Calculated properties

When Sr₄AgCuO₈ [C2/m] (under biaxial strain of -1.5% in the (001) plane) is calculated with DFT (PBE), the maximum first-shell bond length around oxygen is 2.081 Å and the out-of-plane strain ε⊥ for the (001) orientation is 1.130 %.
When TiSnS3Se [P3m1] (+0.8% biaxial strain in the (0001) plane) is calculated with MACE-MPA-0+D3(BJ) (machine-learned potential), the strain-induced change in total energy is 1.299 meV/atom and the avg. in-plane stress (+ = tension) is 1.186 GPa.
When tetragonal BiOI [P4/nmm] ((001) plane strained biaxially by +1.6%, remaining dimensions unchanged) is calculated with PBE+D3(BJ) (remark: without LO-TO splitting), the highest-frequency Γ mode without LO–TO splitting is 417 1/cm.
We ran r2SCAN meta-GGA on MgTi [R3̄m] and found that its average volume per atom is 19.0 Å3/atom.
Experimentally, GaN (P63mc) has a density of 6.1 g/cm³ (hexagonal, 293 K) and a = 3.189, c = 5.185 Å (hexagonal). We ran DFT (PBEsol) on GaN and found that its density is 6.113 g/cc, its average nearest-neighbor distance is 1.946 Å, its cell parameter a is 3.183 Å, its lattice parameter c is 5.185 Å and its average distance from the Ga site to its 4 nearest neighbors is 1.948 Å.
Experiment gives ZnSiO3 (amorphous) a density of 3.86 g/cm³ (glass). When ZnSiO₃ [Imm2] (initial space group Imm2) is calculated with DFT (PBEsol), the cell parameter a is 2.759 Å, the b lattice parameter is 10.86 Å, the lattice parameter c is 5.881 Å, the density is 5.335 g/cc, the average nearest-neighbor distance is 1.836 Å and the minimum distance from Zn to any other atom is 1.982 Å.
In experiments on SrNbO3 (Pnma), the volume is 13.07 Å³/atom (diffraction). We ran SevenNet-l3i5 (machine-learned potential) on cubic perovskite SrNbO3 [Pm-3m] and found that its average volume per atom is 13.7 Å3/atom.
We ran DFT-LDA on Mg₂SnSiN₄ [I4̄] (under uniaxial strain of +1.6% in the [001] direction, other dimensions fixed) and found that its mh* (harmonic average over directions) is 1.110 mₑ, its strain-induced change in total energy is 1.798 meV/atom and its uniaxial stress σ (positive in tension) is 3.050 GPa.
We ran MACE-MPA-0 (machine-learned potential) on YSc₅N₆ [P3̄m1] and found that its Hill-averaged shear modulus GH is 152.2 GPa, its Young's modulus E in the Hill approximation is 357.4 GPa, its C11 is 386.3 GPa, its C12 is 82.85 GPa, its C13 is 74.63 GPa and its C33 is 408.1 GPa.
In experiments on Ta2O5 (phase not stated), the formation enthalpy is -2047 kJ/mol (298 K). When Ta₂O₅ [Cmmm] is calculated with DFT-LDA (remark: doubtful: it includes the strain energy of another functional's geometry), the ΔEf is -3.19 eV per atom.
We ran r2SCAN meta-GGA on B₄P₂AsSb [Pmm2] (ε_[001] = -1%, uniaxial) and found that its lowest zone-center optical phonon frequency (negative if imaginary) is 143.0 1/cm.
We ran DFT (PBE) on a two-dimensional crystal of ZrSn₃S₈ and found that its me* is 0.35 mₑ.
We ran r2SCAN meta-GGA on Na₄Mg₂SeS₃ [Pmm2] and found that its density is 2.071 g/cc and its average nearest-neighbor distance is 2.643 Å.
We ran PET-OMat-S (machine-learned potential) on GdScIr₄ [F4̄3m] and found that its average volume per atom is 17.6 Å3/atom.
When HfS₂ [P6₃mc] is calculated with r2SCAN+rVV10, the average volume per atom is 22.5 Å3/atom.
We ran PBE+D3(BJ) on WAs₂ [I4/mmm] and found that its average volume per atom is 17.4 Å3/atom.
We ran PBEsol+U on a sheet of NiV2O6 and found that its electron affinity is 4.49 eV.
When Ru₂MoGe₂Si₄ [Cm] is calculated with DFT (PBEsol), the ΔEf is -0.34 eV per atom.
In experiments on MnSi (cubic, P213), the density is 5.9 g/cm³. We ran DFT (PBEsol) on MnSi [Pm3̄m] and found that its density is 6.429 g/cc, its average nearest-neighbor distance is 2.406 Å, its cell parameter a is 2.778 Å and its minimum distance from Mn to any other atom is 2.406 Å.
When unstrained Cu2HgSnSe4 (I-42m) is measured, the volume is 24.25 Å³/atom (diffraction). When stannite Cu₂HgSnSe₄ [I4̄2m] (ε_[001] = +4.5%, uniaxial) is calculated with SevenNet-l3i5 (machine-learned potential), the average volume per atom is 25.8 Å3/atom.
We ran DFT (PBE) on HfZrCr₃N₅ [Imm2] and found that its electronic DOS in a window of about ±0.2 eV centered on the Fermi energy is 0.298 states/eV per atom, its spin polarization near the Fermi level is -9.76 % and its largest local spin magnetic moment μ_spin is 2.615 Bohr magnetons.
We ran DFT (PBEsol) on Zn₂SiGeN₄ [Pc] (under biaxial strain of -1% in the (001) plane) (remark: doubtful) and found that its mh* (harmonic average over directions) is 1.069 mₑ.
When gamma-Si3N4 [Fd-3m] (-1.6% biaxial strain in the (001) plane) is calculated with PET-OMat-S (machine-learned potential), the strain-induced change in total energy is 8.119 meV/atom and the avg. in-plane stress (+ = tension) is -9.900 GPa.
We ran SevenNet-0+D3(BJ) (machine-learned potential) on wurtzite ZnS [P6₃mc] (ε_[112̄0] = -1%, uniaxial) and found that its strain-induced change in total energy is 0.500 meV/atom and its uniaxial stress σ (positive in tension) is -0.824 GPa.
We ran DFT (PBE) on ErZrFe2Zn [P42/mnm] and found that its cell parameter a is 6.758 Å and its lattice parameter c is 7.712 Å.
We ran DFT (PBEsol) on BaPt5 [P6/mmm] (+1% biaxial strain in the (11-20) plane, other dimensions held) and found that its electronic DOS in a window of about ±0.2 eV centered on the Fermi energy is 0.641 states/eV per atom, its strain-induced change in total energy is 4.994 meV/atom and its avg. in-plane stress (+ = tension) is 4.004 GPa.
When Sc₂GaAlO₆ [Cm] (at a pressure of 2.5 GPa) is calculated with DFT (PBE), the average volume per atom is 11.1 Å3/atom.
We ran DFT-LDA on ordered Ge₀.₁₂₅Si₀.₈₇₅ [Pmm2] (at a pressure of 2 GPa) and found that its lowest zone-center optical phonon frequency (negative if imaginary) is 105.7 1/cm.
We ran DFT (PBE) on MoCoCu₂ [Amm2] (ε_[100] = +2%, uniaxial) and found that its average volume per atom is 12.7 Å3/atom.
When Cu3In2AlO6 [C2/m] (+3% biaxial strain in the (001) plane) is calculated with DFT (PBEsol) (remark: doubtful), the mh* (harmonic average over directions) is 1.918 mₑ and the strain-induced change in total energy is 17.93 meV/atom.
We ran DFT (PBEsol) on TiWO₅ [I4mm] (at a pressure of 20 GPa) and found that its average volume per atom is 13.9 Å3/atom.
When Sr₂TiSnO₆ [Fm3̄m] (under biaxial strain of +0.5% in the (110) plane) is calculated with DFT (PBE), the density is 5.549 g/cc, the average nearest-neighbor distance is 2.152 Å, the shortest O–X distance (X in the first shell) is 1.968 Å, the maximum first-shell bond length around oxygen is 2.066 Å and the out-of-plane strain ε⊥ for the (110) orientation is -0.337 %.